First-principles data

Crystal; Space group; Theory; Cell volume per atom [Å³/atom]; observed
Ba₂SmInTe₅; Cmc2₁; DFT (PBE); 38; volume 35.76 Å³/atom (153 K, diffraction)
MnPd; Pm3̄m; hybrid DFT (HSE06); 15; volume 15.63 Å³/atom (diffraction)
AuI (aurous iodide); P4₂/ncm; r2SCAN0; 36; volume 32.48 Å³/atom (diffraction)
α-iron(II) orthosilicate; -; optB86b-vdW; 11; volume 10.91 Å³/atom (77 K, diffraction)
Ni₃B (trinickel boride); Pnma; optB88-vdW; 9; volume 9.48 Å³/atom (293 K, diffraction)
CuNb3O8; P21/c; vdW-DF-cx; 11; volume 11.67 Å³/atom (diffraction)
titanite-type CaSi₂O₅; C2/c; optB86b-vdW; 10; volume 10.00 Å³/atom (diffraction)
rocksalt sodium fluoride; Fm3̄m; PBE+D3; 12; volume 12.44 Å³/atom (303 K, diffraction)